Relaxed structures from a DFT study of interstitial Ta in Si2CN4 (Aea2)

They can include metastable forms and reference structures, such as a clean host or a free molecule. Learned potentials proposed many of the starting structures, and made any amorphous part.

A periodic cell (C12N48Si24Ta, charge +3), relaxed in r2SCAN with forces of up to 0.31 eV/Å left:
85
Lattice="10.9346 0 0 5.4673 -6.963 -7.2743 5.4673 6.963 -7.2743" pbc="T T T"
C 10.987 -0.012 -14.265
C 16.292 -0.022 -14.271
N 13.81 -1.042 -11.851
C 13.696 0.166 -11.859
N 19.427 -1.176 -11.769
C 19.165 0.003 -11.834
N 18.907 1.179 -11.832
N 13.585 1.35 -11.802
Si 7.648 -4.211 -9.704
Si 13.137 -4.073 -9.661
Si 10.402 -2.871 -9.694
Si 15.867 -2.864 -9.685
N 16.294 -1.244 -9.713
Si 11.46 2.797 -9.686
Si 16.89 2.772 -9.709
Si 8.699 4.104 -9.682
Si 14.217 4.168 -9.68
C 16.385 -0.044 -9.582
N 10.802 -1.249 -9.461
C 10.978 -0.051 -9.486
N 11.162 1.144 -9.456
N 16.486 1.147 -9.418
N 8.893 -3.274 -8.957
N 7.508 3.054 -8.952
N 12.973 3.243 -8.951
N 11.621 -3.873 -8.943
N 17.067 -3.833 -8.94
N 14.348 -3.153 -8.913
N 10.214 3.739 -8.924
N 15.722 3.796 -8.942
Si 8.739 -2.916 -7.302
Si 7.627 2.756 -7.296
Si 13.167 2.867 -7.281
Si 10.375 4.147 -7.275
Si 15.897 4.163 -7.268
Si 5.957 -4.151 -7.244
Si 11.469 -4.183 -7.24
Si 14.173 -2.765 -7.229
N 8.364 -1.205 -7.188
N 11.167 -5.833 -7.024
N 13.811 -1.139 -7.028
C 8.259 -0.052 -6.989
C 13.642 0.053 -7.013
N 5.465 5.743 -6.976
N 5.584 -5.771 -6.946
N 13.48 1.249 -6.946
N 10.465 5.785 -6.914
N 8.215 1.176 -6.693
N 12.973 -3.779 -6.512
N 7.474 -3.739 -6.509
N 10.231 -3.212 -6.522
N 15.7 -3.136 -6.512
N 6.134 3.092 -6.534
N 11.659 3.294 -6.535
N 14.374 3.844 -6.526
N 8.894 3.598 -6.407
Si 10.414 -2.743 -4.853
Si 5.984 2.766 -4.857
Si 11.543 2.855 -4.903
Si 8.699 4.362 -4.859
Si 13.104 -4.154 -4.833
Si 7.652 -4.009 -4.822
Si 4.886 -2.806 -4.83
N 10.922 -1.128 -4.765
C 10.366 -0.002 -4.757
N 10.878 1.261 -4.796
Ta 8.959 1.654 -4.762
Si 14.224 4.172 -4.844
N 5.22 -1.138 -4.558
C 5.655 -0.029 -4.595
N 6.179 1.089 -4.58
N 11.582 -3.775 -4.091
N 6.131 -3.725 -4.075
N 3.39 -3.187 -4.083
N 8.859 -3.01 -4.098
N 12.975 3.212 -4.091
N 7.534 3.259 -4.113
N 10.109 3.579 -4.104
N 4.772 3.662 -4.086
N 8.376 1.278 -2.745
C 8.411 0.071 -2.376
N 2.508 1.111 -2.285
C 2.655 -0.082 -2.193
N 8.46 -1.076 -2.095
N 2.797 -1.273 -2.043

A periodic cell (C12N48Si24Ta, charge +1), relaxed in r2SCAN with forces of up to 0.29 eV/Å left:
85
Lattice="10.9346 0 0 5.4673 -6.963 -7.2743 5.4673 6.963 -7.2743" pbc="T T T"
C 11.517 -0.025 -14.321
C 16.261 0.074 -14.32
C 13.542 0.116 -12.328
N 13.691 -1.201 -12.135
C 19.17 0.086 -11.888
N 19.006 1.279 -11.874
N 19.325 -1.111 -11.839
N 13.524 1.151 -11.593
Si 7.631 -4.112 -9.732
Si 13.126 -4.147 -9.658
Si 10.376 -2.807 -9.678
Si 15.865 -2.835 -9.676
Si 11.461 2.801 -9.67
Si 16.905 2.792 -9.707
Si 8.702 4.11 -9.675
Si 14.198 4.16 -9.682
C 16.42 -0.031 -9.475
N 16.552 1.167 -9.458
N 10.692 -1.177 -9.387
N 16.311 -1.231 -9.431
C 10.874 0.016 -9.383
N 11.033 1.21 -9.302
N 17.061 -3.858 -8.951
N 11.602 -3.77 -8.93
N 8.867 -3.242 -8.932
N 14.334 -3.138 -8.941
N 7.502 3.112 -8.938
N 12.964 3.213 -8.927
N 10.234 3.823 -8.943
N 15.716 3.773 -8.935
Si 5.926 -4.301 -7.263
Si 11.478 -4.073 -7.255
Si 14.221 -2.752 -7.263
Si 7.626 2.675 -7.269
Si 13.149 2.9 -7.255
Si 15.944 4.12 -7.26
Si 10.357 4.176 -7.282
Si 8.657 -2.922 -7.248
N 16.303 -5.908 -7.15
N 10.236 5.922 -7.058
N 11.228 -5.784 -6.995
N 8.242 -1.294 -6.987
N 13.952 -1.093 -7.016
C 8.204 -0.093 -7.009
C 13.701 0.088 -6.997
N 8.182 1.121 -6.967
N 5.883 5.617 -7.017
N 13.452 1.272 -6.912
Ta 7.941 6.027 -6.878
N 8.769 3.829 -6.552
N 7.484 -3.953 -6.516
N 12.959 -3.669 -6.505
N 10.194 -3.225 -6.505
N 15.705 -3.223 -6.511
N 6.108 2.988 -6.511
N 11.619 3.342 -6.508
N 14.38 3.9 -6.53
Si 11.449 2.876 -4.853
Si 7.663 -4.23 -4.8
Si 13.125 -4.068 -4.84
Si 4.955 -2.838 -4.844
Si 10.36 -2.795 -4.839
Si 5.954 2.762 -4.804
Si 8.67 4.123 -4.795
Si 14.211 4.228 -4.845
N 10.738 -1.151 -4.657
C 10.914 0.042 -4.687
N 11.1 1.237 -4.673
N 5.39 -1.221 -4.609
C 5.474 -0.023 -4.542
N 5.552 1.175 -4.397
N 6.126 -3.836 -4.074
N 11.603 -3.744 -4.091
N 8.851 -3.153 -4.09
N 3.398 -3.078 -4.082
N 7.481 3.142 -4.069
N 12.962 3.256 -4.115
N 4.774 3.813 -4.089
N 10.203 3.804 -4.095
N 2.574 1.153 -2.372
C 2.68 -0.021 -2.213
N 8.416 -1.173 -2.09
C 8.229 0.017 -2.126
N 8.029 1.205 -2.101
N 2.783 -1.216 -1.868

A periodic cell (C12N48Si24Ta, charge -1), relaxed in r2SCAN with forces of up to 0.72 eV/Å left:
85
Lattice="10.9346 0 0 5.4673 -6.963 -7.2743 5.4673 6.963 -7.2743" pbc="T T T"
C 11.46 0.023 -14.333
C 16.308 0.012 -14.309
C 13.611 0.158 -12.468
N 13.752 -1.16 -12.2
C 19.16 0.054 -11.871
N 19.316 -1.143 -11.836
N 18.993 1.248 -11.836
N 13.562 1.156 -11.662
Si 7.655 -4.288 -9.707
Si 13.134 -4.134 -9.686
Si 10.363 -2.85 -9.677
Si 15.879 -2.854 -9.679
Si 11.458 2.783 -9.686
Si 16.909 2.794 -9.702
Si 8.697 4.197 -9.653
Si 14.192 4.152 -9.693
C 16.404 -0.03 -9.47
N 10.714 -1.213 -9.412
N 16.282 -1.228 -9.434
C 10.9 -0.021 -9.408
N 16.544 1.168 -9.439
N 11.069 1.173 -9.327
N 17.06 -3.867 -8.953
N 7.503 3.109 -8.954
N 10.24 3.778 -8.95
N 11.611 -3.797 -8.932
N 8.861 -3.262 -8.946
N 14.34 -3.156 -8.935
N 12.964 3.199 -8.934
N 15.705 3.77 -8.938
Si 5.917 -4.303 -7.269
Si 11.482 -4.15 -7.257
Si 8.665 -2.951 -7.272
Si 14.215 -2.784 -7.256
Si 7.628 2.683 -7.288
Si 13.14 2.875 -7.258
Si 10.357 4.136 -7.289
Si 15.914 4.155 -7.26
N 16.216 -5.868 -7.08
N 11.294 -5.842 -7.01
N 8.304 -1.308 -6.99
N 13.88 -1.134 -7.021
C 8.191 -0.112 -7.032
C 13.681 0.056 -7.013
N 8.096 1.095 -7.012
N 5.761 5.66 -7.015
N 10.376 5.838 -7.002
Ta 7.846 6.006 -6.991
N 13.483 1.248 -6.948
N 8.805 3.753 -6.554
N 7.463 -3.914 -6.521
N 12.964 -3.712 -6.5
N 10.199 -3.276 -6.515
N 15.709 -3.192 -6.511
N 6.113 3.035 -6.525
N 11.614 3.275 -6.516
N 14.359 3.866 -6.522
Si 10.358 -2.822 -4.853
Si 7.661 -4.241 -4.825
Si 13.132 -4.09 -4.825
Si 4.941 -2.835 -4.838
Si 5.977 2.784 -4.822
Si 11.448 2.85 -4.846
Si 8.692 4.184 -4.829
Si 14.181 4.178 -4.828
N 10.75 -1.181 -4.678
C 10.899 0.018 -4.701
N 11.029 1.217 -4.702
N 5.389 -1.222 -4.581
C 5.51 -0.025 -4.549
N 5.661 1.169 -4.46
N 6.124 -3.841 -4.084
N 11.598 -3.764 -4.092
N 3.394 -3.092 -4.073
N 8.842 -3.145 -4.101
N 7.486 3.207 -4.082
N 12.948 3.213 -4.095
N 4.761 3.775 -4.092
N 10.211 3.798 -4.098
N 2.577 1.05 -2.432
C 8.235 0.014 -2.169
N 8.057 1.204 -2.205
N 8.4 -1.179 -2.086
N 2.824 -1.233 -1.764
C 2.665 0.099 -1.572

A periodic cell (C12N48Si24Ta, charge -3), relaxed in r2SCAN with forces of up to 0.70 eV/Å left:
85
Lattice="10.9346 0 0 5.4673 -6.963 -7.2743 5.4673 6.963 -7.2743" pbc="T T T"
C 10.954 0.04 -14.292
C 16.386 0.017 -14.331
N 13.603 1.259 -11.968
N 13.685 -1.155 -11.861
C 19.089 -0.037 -11.873
C 13.65 0.056 -11.94
N 18.925 1.161 -11.874
N 19.245 -1.237 -11.816
Si 7.654 -4.166 -9.704
Si 13.182 -4.237 -9.684
Si 10.411 -2.88 -9.722
Si 15.859 -2.762 -9.709
Si 11.486 2.788 -9.721
Si 16.91 2.883 -9.707
Si 8.746 4.123 -9.716
Si 14.144 4.242 -9.678
N 10.84 -1.245 -9.549
C 10.946 -0.046 -9.524
N 11.076 1.155 -9.473
N 16.486 1.253 -9.477
N 16.174 -1.134 -9.365
C 16.347 0.058 -9.442
N 11.649 -3.811 -8.956
N 17.086 -3.735 -8.962
N 8.911 -3.237 -8.964
N 14.351 -3.167 -8.97
N 13.001 3.1 -8.958
N 7.51 3.173 -8.955
N 10.259 3.752 -8.962
N 15.699 3.85 -8.944
N 8.436 -1.021 -7.401
Si 6.025 -4.085 -7.276
Si 11.451 -4.114 -7.263
Si 14.197 -2.83 -7.287
Si 8.757 -2.652 -7.311
Si 7.632 2.778 -7.259
Si 13.107 2.801 -7.269
Si 10.392 4.147 -7.292
Si 15.832 4.189 -7.264
N 13.778 -1.207 -7.07
N 5.743 -5.743 -7.019
N 11.055 -5.748 -6.997
C 13.629 -0.015 -7.016
N 10.759 5.785 -7.04
N 13.476 1.18 -6.931
N 5.256 5.82 -6.936
N 7.901 1.211 -6.806
C 8.349 -0.028 -6.569
N 8.861 3.838 -6.552
N 12.987 -3.801 -6.525
N 7.527 -3.656 -6.538
N 15.699 -3.188 -6.536
N 10.265 -3.11 -6.524
N 6.115 3.221 -6.521
N 11.59 3.175 -6.53
N 14.321 3.778 -6.518
Si 7.713 -4.045 -4.872
Si 4.995 -2.718 -4.867
Si 5.982 2.735 -4.858
Si 11.337 2.727 -4.857
Si 8.735 4.214 -4.874
Si 13.14 -4.135 -4.841
Si 10.444 -2.643 -4.835
Si 14.154 4.086 -4.837
N 5.321 -1.118 -4.717
C 6.167 -0.139 -4.744
N 10.957 -1.061 -4.586
Ta 8.167 0.757 -4.595
N 10.477 1.298 -4.639
C 10.183 -0.009 -4.51
N 5.85 1.141 -4.422
N 7.591 3.111 -4.153
N 6.176 -3.797 -4.115
N 11.628 -3.734 -4.107
N 3.464 -3.203 -4.111
N 8.905 -3.091 -4.097
N 12.924 3.085 -4.121
N 4.76 3.73 -4.119
N 10.273 3.944 -4.131
C 8.067 -0.129 -2.659
C 2.705 -0.028 -2.185
N 8.195 1.151 -2.246
N 2.937 -1.209 -2.138
N 2.466 1.153 -2.135
N 8.224 -1.189 -1.924

A periodic cell (C12N48Si24Ta, charge -3, atomic moments summing to 1.3 μB), relaxed in r2SCAN with forces of up to 0.72 eV/Å left:
85
Lattice="10.9346 0 0 5.4673 -6.963 -7.2743 5.4673 6.963 -7.2743" pbc="T T T"
C 10.937 0.036 -14.297
C 16.401 0.025 -14.335
C 19.086 -0.035 -11.886
C 13.649 0.053 -11.917
N 18.92 1.163 -11.882
N 13.607 1.256 -11.942
N 13.678 -1.157 -11.835
N 19.244 -1.234 -11.836
N 15.739 -3.01 -11.397
Si 7.648 -4.168 -9.707
Si 13.161 -4.235 -9.683
Si 10.4 -2.863 -9.723
Si 15.855 -2.772 -9.699
Si 11.491 2.796 -9.716
Si 16.93 2.87 -9.712
Si 8.753 4.123 -9.713
Si 14.175 4.224 -9.676
N 10.814 -1.228 -9.547
C 10.935 -0.03 -9.518
N 11.077 1.168 -9.46
N 16.524 1.234 -9.487
C 16.358 0.043 -9.439
N 16.161 -1.144 -9.346
N 11.638 -3.788 -8.958
N 17.084 -3.739 -8.955
N 8.9 -3.235 -8.97
N 14.351 -3.192 -8.959
N 13.007 3.109 -8.956
N 7.525 3.165 -8.958
N 10.268 3.765 -8.957
N 15.718 3.819 -8.943
N 8.39 -1.044 -7.383
Si 6.016 -4.091 -7.269
Si 11.444 -4.106 -7.27
Si 14.197 -2.829 -7.281
Si 8.732 -2.669 -7.313
Si 7.681 2.782 -7.262
Si 13.11 2.802 -7.266
Si 10.407 4.157 -7.285
Si 15.85 4.179 -7.271
N 13.77 -1.208 -7.081
N 5.705 -5.744 -7.021
N 11.052 -5.739 -7.006
C 13.618 -0.017 -7.025
N 10.792 5.79 -7.039
N 13.456 1.176 -6.94
N 5.253 5.814 -6.947
N 8.064 1.242 -6.799
N 12.98 -3.796 -6.526
N 7.524 -3.69 -6.535
N 15.704 -3.173 -6.526
N 10.248 -3.115 -6.536
C 8.231 -0.062 -6.549
N 6.153 3.234 -6.54
N 11.598 3.179 -6.519
N 14.339 3.763 -6.521
N 8.873 3.871 -6.546
Si 7.712 -4.055 -4.865
Si 10.438 -2.643 -4.854
Si 5.982 2.759 -4.886
Si 8.735 4.218 -4.865
Si 13.136 -4.133 -4.844
Si 4.989 -2.722 -4.848
Si 11.337 2.737 -4.841
Si 14.159 4.088 -4.844
N 5.292 -1.123 -4.651
N 10.938 -1.053 -4.64
C 6.136 -0.14 -4.63
C 10.182 0.014 -4.63
Ta 8.145 0.758 -4.572
N 5.804 1.158 -4.573
N 10.486 1.317 -4.589
N 7.585 3.113 -4.151
N 6.176 -3.808 -4.114
N 11.625 -3.728 -4.111
N 3.461 -3.21 -4.106
N 8.906 -3.091 -4.099
N 12.929 3.095 -4.121
N 4.766 3.744 -4.123
C 8.197 -0.154 -2.654
N 8.077 1.134 -2.277
C 2.701 -0.03 -2.187
N 2.926 -1.212 -2.138
N 2.468 1.153 -2.139
N 8.301 -1.199 -1.895

A periodic cell (C12N48Si24Ta, charge +5), relaxed in r2SCAN with forces of up to 0.16 eV/Å left:
85
Lattice="10.9346 0 0 5.4673 -6.963 -7.2743 5.4673 6.963 -7.2743" pbc="T T T"
C 10.953 0.035 -14.282
C 16.156 -0.135 -13.996
N 19.343 -1.22 -11.783
N 13.709 -1.016 -11.757
C 19.178 -0.024 -11.805
C 13.622 0.207 -11.82
N 19.001 1.169 -11.758
N 13.536 1.392 -11.807
N 16.248 -1.174 -9.764
Si 7.625 -4.176 -9.706
Si 13.118 -4.016 -9.67
Si 10.398 -2.873 -9.709
Si 15.832 -2.794 -9.713
Si 11.477 2.793 -9.736
Si 16.899 2.798 -9.702
Si 8.713 4.164 -9.713
Si 14.217 4.183 -9.702
C 16.372 0.013 -9.568
N 10.853 -1.262 -9.478
C 10.994 -0.057 -9.524
N 11.141 1.147 -9.511
N 16.5 1.194 -9.35
N 17.036 -3.775 -8.981
N 8.874 -3.221 -8.979
N 7.524 3.116 -8.986
N 12.988 3.23 -8.981
N 10.249 3.786 -8.971
N 15.732 3.853 -8.975
N 11.585 -3.947 -8.941
N 14.323 -3.106 -8.926
Si 11.46 -4.269 -7.253
Si 5.936 -4.109 -7.284
Si 8.737 -2.897 -7.325
Si 7.605 2.822 -7.34
Si 13.204 2.805 -7.32
Si 10.412 4.019 -7.323
Si 15.873 4.211 -7.29
Si 14.135 -2.802 -7.233
N 8.473 -1.159 -7.15
N 11.038 -5.993 -6.964
N 5.59 -5.727 -6.982
C 8.308 -0.002 -7.022
C 13.602 -0.019 -7.01
N 13.518 1.186 -7.016
N 5.388 5.793 -6.976
N 13.657 -1.221 -6.916
N 8.244 1.235 -6.753
N 6.121 3.14 -6.569
N 11.667 3.172 -6.567
N 12.973 -3.911 -6.534
N 7.456 -3.685 -6.542
N 10.227 -3.289 -6.538
N 15.677 -3.108 -6.537
N 14.362 3.821 -6.549
N 10.305 5.632 -6.481
N 8.9 3.597 -6.428
Si 9.198 4.829 -5.206
Si 7.634 -3.966 -4.862
Si 10.425 -2.882 -4.881
Si 4.891 -2.758 -4.871
Si 5.98 2.826 -4.89
Si 11.518 2.841 -4.904
Si 14.194 4.138 -4.867
Si 13.159 -4.194 -4.831
N 10.873 -1.166 -4.787
C 10.865 0.011 -4.773
Ta 8.649 1.894 -4.79
N 5.296 -1.067 -4.657
C 5.815 -0.002 -4.716
N 6.394 1.114 -4.709
N 10.683 1.268 -4.71
N 10.136 3.705 -4.18
N 11.616 -3.815 -4.106
N 6.135 -3.661 -4.1
N 3.387 -3.111 -4.119
N 8.881 -2.985 -4.133
N 12.968 3.134 -4.122
N 7.489 3.294 -4.095
N 4.74 3.638 -4.097
N 8.405 1.322 -2.751
C 8.428 0.108 -2.4
N 8.449 -1.051 -2.167
N 2.466 1.149 -2.217
C 2.674 -0.033 -2.141
N 2.876 -1.219 -2.001

A periodic cell (C12N48Si24Ta, charge -2, atomic moments summing to 0.6 μB), relaxed in r2SCAN with forces of up to 0.65 eV/Å left:
85
Lattice="10.9346 0 0 5.4673 -6.963 -7.2743 5.4673 6.963 -7.2743" pbc="T T T"
C 10.947 0.032 -14.279
C 16.395 0.012 -14.331
N 13.611 1.281 -11.952
N 13.694 -1.129 -11.852
C 19.082 -0.046 -11.868
C 13.658 0.081 -11.929
N 18.926 1.153 -11.869
N 19.231 -1.248 -11.81
Si 7.643 -4.178 -9.702
Si 13.165 -4.198 -9.687
Si 10.395 -2.877 -9.722
Si 15.857 -2.768 -9.697
Si 11.485 2.787 -9.718
Si 16.911 2.868 -9.706
Si 8.743 4.116 -9.714
Si 14.161 4.229 -9.678
N 10.829 -1.247 -9.559
C 10.949 -0.048 -9.534
N 11.091 1.151 -9.479
N 16.488 1.244 -9.461
N 16.174 -1.144 -9.356
C 16.345 0.048 -9.434
N 11.635 -3.816 -8.959
N 17.076 -3.751 -8.958
N 8.894 -3.233 -8.968
N 14.347 -3.174 -8.956
N 12.998 3.116 -8.957
N 7.516 3.151 -8.953
N 10.255 3.747 -8.96
N 15.707 3.844 -8.943
N 8.42 -1.033 -7.374
Si 6.016 -4.095 -7.27
Si 11.444 -4.122 -7.263
Si 14.19 -2.829 -7.274
Si 8.743 -2.67 -7.312
Si 7.651 2.796 -7.261
Si 13.103 2.797 -7.27
Si 10.396 4.149 -7.292
Si 15.831 4.186 -7.264
N 13.77 -1.211 -7.056
N 11.053 -5.753 -7.001
N 5.725 -5.749 -7.008
C 13.617 -0.019 -7.016
N 10.784 5.777 -7.04
N 13.459 1.176 -6.937
N 5.255 5.811 -6.925
N 8.004 1.238 -6.738
C 8.32 -0.042 -6.565
N 12.981 -3.811 -6.525
N 7.518 -3.66 -6.536
N 15.698 -3.182 -6.53
N 10.255 -3.116 -6.532
N 6.122 3.208 -6.531
N 11.583 3.162 -6.526
N 14.32 3.769 -6.52
N 8.86 3.858 -6.548
Si 7.71 -4.036 -4.868
Si 4.985 -2.735 -4.861
Si 11.326 2.748 -4.853
Si 5.984 2.769 -4.868
Si 8.733 4.25 -4.873
Si 13.136 -4.147 -4.84
Si 10.443 -2.659 -4.847
Si 14.136 4.08 -4.841
N 5.318 -1.121 -4.701
C 6.155 -0.156 -4.719
N 10.959 -1.064 -4.63
C 10.212 -0.011 -4.574
Ta 8.207 0.865 -4.588
N 10.426 1.306 -4.627
N 5.973 1.142 -4.495
N 6.175 -3.787 -4.11
N 11.625 -3.738 -4.105
N 3.458 -3.203 -4.111
N 8.905 -3.075 -4.099
N 12.91 3.068 -4.123
N 7.573 3.163 -4.147
N 4.741 3.707 -4.117
N 10.259 3.941 -4.122
C 8.141 -0.138 -2.671
N 8.159 1.163 -2.368
C 2.7 -0.038 -2.179
N 2.924 -1.221 -2.135
N 2.472 1.146 -2.134
N 8.268 -1.179 -1.931

A periodic cell (C12N48Si24Ta, atomic moments summing to 0.6 μB), relaxed in r2SCAN with forces of up to 0.67 eV/Å left:
85
Lattice="10.9346 0 0 5.4673 -6.963 -7.2743 5.4673 6.963 -7.2743" pbc="T T T"
C 11.499 0.031 -14.351
C 16.292 0.039 -14.308
C 13.564 0.121 -12.383
N 13.722 -1.183 -12.169
C 19.164 0.077 -11.873
N 19.321 -1.12 -11.829
N 18.995 1.27 -11.848
N 13.534 1.153 -11.639
Si 7.64 -4.193 -9.715
Si 13.131 -4.132 -9.672
Si 10.371 -2.822 -9.676
Si 15.871 -2.831 -9.68
Si 11.462 2.799 -9.678
Si 16.904 2.806 -9.706
Si 8.703 4.153 -9.664
Si 14.197 4.163 -9.694
C 16.401 -0.014 -9.478
N 10.701 -1.188 -9.39
N 16.289 -1.213 -9.443
C 10.89 0.004 -9.392
N 16.528 1.185 -9.45
N 11.06 1.197 -9.317
N 17.061 -3.842 -8.95
N 11.607 -3.777 -8.931
N 8.865 -3.249 -8.939
N 14.337 -3.136 -8.938
N 7.502 3.114 -8.949
N 12.967 3.215 -8.931
N 10.239 3.803 -8.944
N 15.712 3.789 -8.937
Si 5.918 -4.288 -7.266
Si 11.482 -4.114 -7.256
Si 8.662 -2.933 -7.26
Si 14.217 -2.761 -7.258
Si 7.628 2.683 -7.281
Si 13.152 2.896 -7.257
Si 10.361 4.156 -7.281
Si 15.931 4.163 -7.262
N 16.25 -5.87 -7.108
N 11.255 -5.812 -7.006
N 8.27 -1.299 -6.988
N 13.9 -1.109 -7.014
C 8.19 -0.101 -7.022
C 13.695 0.08 -7.005
N 8.126 1.109 -6.993
N 5.827 5.661 -7.021
N 10.317 5.874 -7.012
Ta 7.891 6.025 -6.955
N 13.492 1.271 -6.934
N 8.796 3.781 -6.551
N 7.471 -3.927 -6.52
N 12.963 -3.689 -6.504
N 10.197 -3.25 -6.513
N 15.71 -3.189 -6.51
N 6.116 3.036 -6.52
N 11.622 3.305 -6.514
N 14.371 3.898 -6.527
Si 10.357 -2.805 -4.85
Si 7.656 -4.232 -4.816
Si 13.128 -4.073 -4.833
Si 4.948 -2.824 -4.839
Si 5.966 2.786 -4.817
Si 11.457 2.865 -4.849
Si 8.688 4.152 -4.816
Si 14.199 4.213 -4.836
N 10.728 -1.159 -4.676
C 10.908 0.034 -4.694
N 11.079 1.229 -4.68
N 5.392 -1.212 -4.584
C 5.489 -0.013 -4.548
N 5.599 1.185 -4.444
N 6.124 -3.83 -4.079
N 11.601 -3.743 -4.093
N 8.846 -3.153 -4.1
N 3.396 -3.081 -4.077
N 7.487 3.179 -4.078
N 12.961 3.241 -4.102
N 4.77 3.806 -4.09
N 10.213 3.803 -4.097
N 2.57 1.113 -2.403
C 8.229 0.024 -2.156
N 8.403 -1.169 -2.113
N 8.041 1.213 -2.145
N 2.809 -1.237 -1.793
C 2.636 0.044 -1.768

A periodic cell (C12N48Si24Ta, charge +2, atomic moments summing to 0.7 μB), relaxed in r2SCAN with forces of up to 0.13 eV/Å left:
85
Lattice="10.9346 0 0 5.4673 -6.963 -7.2743 5.4673 6.963 -7.2743" pbc="T T T"
C 11.022 -0.035 -14.378
C 16.233 0.066 -14.326
C 13.519 0.061 -12.386
N 13.687 -1.248 -12.138
C 19.191 0.083 -11.89
N 19.06 1.281 -11.891
N 19.332 -1.115 -11.845
N 13.478 1.115 -11.682
Si 13.147 -4.162 -9.666
Si 7.659 -4.106 -9.742
Si 10.407 -2.804 -9.691
Si 15.87 -2.82 -9.705
Si 11.471 2.795 -9.688
Si 16.929 2.786 -9.72
Si 8.722 4.122 -9.688
Si 14.205 4.145 -9.711
N 16.318 -1.223 -9.467
C 16.436 -0.024 -9.481
N 10.736 -1.181 -9.389
C 10.901 0.014 -9.385
N 16.578 1.171 -9.429
N 11.044 1.21 -9.304
N 17.079 -3.827 -8.963
N 14.351 -3.138 -8.954
N 10.255 3.832 -8.962
N 15.729 3.769 -8.959
N 11.62 -3.791 -8.95
N 8.894 -3.235 -8.947
N 7.52 3.127 -8.947
N 12.976 3.211 -8.946
Si 5.977 -4.116 -7.279
Si 11.493 -4.095 -7.274
Si 8.706 -2.895 -7.268
Si 14.205 -2.736 -7.282
Si 7.653 2.684 -7.288
Si 13.164 2.894 -7.276
Si 15.918 4.083 -7.292
Si 10.398 4.173 -7.299
N 5.535 -5.808 -7.09
N 5.775 5.689 -7.076
N 10.221 5.903 -7.05
N 11.214 -5.8 -7.009
N 8.281 -1.275 -7.003
N 13.903 -1.097 -7.021
C 8.228 -0.075 -7.009
C 13.705 0.093 -7.01
N 8.183 1.138 -6.95
N 13.514 1.284 -6.929
Ta 7.966 5.905 -6.882
N 8.814 3.829 -6.563
N 7.502 -3.901 -6.53
N 12.982 -3.7 -6.525
N 10.223 -3.229 -6.519
N 15.707 -3.17 -6.517
N 6.152 3.073 -6.521
N 11.646 3.326 -6.522
N 14.385 3.909 -6.541
Si 13.145 -4.073 -4.854
Si 10.382 -2.813 -4.851
Si 11.479 2.85 -4.868
Si 7.668 -4.238 -4.818
Si 4.964 -2.814 -4.832
Si 5.972 2.779 -4.82
Si 8.701 4.085 -4.798
Si 14.226 4.226 -4.846
C 10.935 0.02 -4.691
N 11.134 1.213 -4.681
N 5.42 -1.216 -4.552
N 10.743 -1.17 -4.648
C 5.474 -0.013 -4.567
N 5.52 1.191 -4.503
N 6.131 -3.845 -4.096
N 11.623 -3.764 -4.104
N 8.871 -3.192 -4.108
N 3.406 -3.068 -4.095
N 7.508 3.104 -4.083
N 12.989 3.241 -4.125
N 4.801 3.83 -4.106
N 10.231 3.776 -4.109
N 2.539 1.153 -2.346
C 2.676 -0.018 -2.187
N 8.44 -1.182 -2.129
C 8.253 0.008 -2.143
N 8.085 1.201 -2.07
N 2.766 -1.221 -1.861

A periodic cell (C12N48Si24Ta, charge +4, atomic moments summing to 0.7 μB), relaxed in r2SCAN with forces of up to 0.10 eV/Å left:
85
Lattice="10.9346 0 0 5.4673 -6.963 -7.2743 5.4673 6.963 -7.2743" pbc="T T T"
C 10.955 0.02 -14.263
C 16.314 -0.045 -14.271
N 13.819 -0.999 -11.862
C 13.71 0.209 -11.865
N 19.366 -1.201 -11.759
C 19.185 -0.007 -11.825
N 19.013 1.186 -11.819
N 13.61 1.395 -11.804
N 16.288 -1.217 -9.752
Si 7.623 -4.197 -9.704
Si 13.128 -4.01 -9.652
Si 10.38 -2.859 -9.713
Si 15.854 -2.832 -9.691
Si 11.456 2.812 -9.707
Si 16.883 2.773 -9.703
Si 8.704 4.129 -9.698
Si 14.208 4.198 -9.692
C 16.383 -0.024 -9.576
N 10.792 -1.238 -9.512
C 10.977 -0.04 -9.534
N 11.174 1.153 -9.501
N 16.489 1.161 -9.365
N 11.604 -3.855 -8.953
N 8.872 -3.251 -8.974
N 7.5 3.09 -8.979
N 12.968 3.263 -8.967
N 15.719 3.833 -8.966
N 17.046 -3.809 -8.949
N 14.333 -3.089 -8.914
N 10.206 3.738 -8.935
Si 11.472 -4.206 -7.262
Si 5.945 -4.124 -7.253
Si 8.731 -2.907 -7.32
Si 7.607 2.801 -7.329
Si 13.154 2.863 -7.3
Si 10.375 4.132 -7.287
Si 15.865 4.196 -7.282
Si 14.159 -2.752 -7.223
N 8.401 -1.188 -7.194
N 11.166 -5.85 -7.046
N 5.571 -5.74 -6.952
C 8.264 -0.03 -7.04
C 13.624 0.047 -7.009
N 13.493 1.247 -6.991
N 5.411 5.775 -6.969
N 13.738 -1.151 -6.942
N 10.518 5.755 -6.889
N 8.222 1.205 -6.775
N 6.107 3.116 -6.561
N 12.974 -3.802 -6.523
N 7.466 -3.712 -6.522
N 10.228 -3.233 -6.54
N 15.696 -3.097 -6.521
N 11.623 3.217 -6.548
N 14.344 3.852 -6.54
N 8.861 3.646 -6.436
Si 10.426 -2.879 -4.875
Si 5.965 2.81 -4.885
Si 11.49 2.859 -4.903
Si 14.177 4.155 -4.858
Si 8.694 4.408 -4.882
Si 13.149 -4.172 -4.844
Si 7.649 -3.98 -4.84
Si 4.9 -2.763 -4.847
N 10.971 -1.211 -4.755
C 10.91 -0.033 -4.767
Ta 8.728 1.715 -4.778
C 5.812 0.005 -4.656
N 10.762 1.224 -4.738
N 5.309 -1.07 -4.614
N 6.383 1.124 -4.649
N 11.604 -3.836 -4.103
N 6.14 -3.678 -4.086
N 3.39 -3.119 -4.109
N 8.879 -2.973 -4.122
N 12.937 3.169 -4.108
N 7.498 3.335 -4.111
N 4.728 3.638 -4.1
N 10.084 3.601 -4.113
N 8.359 1.331 -2.705
C 8.386 0.113 -2.374
N 2.455 1.124 -2.264
C 2.653 -0.061 -2.172
N 8.442 -1.044 -2.129
N 2.832 -1.248 -2.035
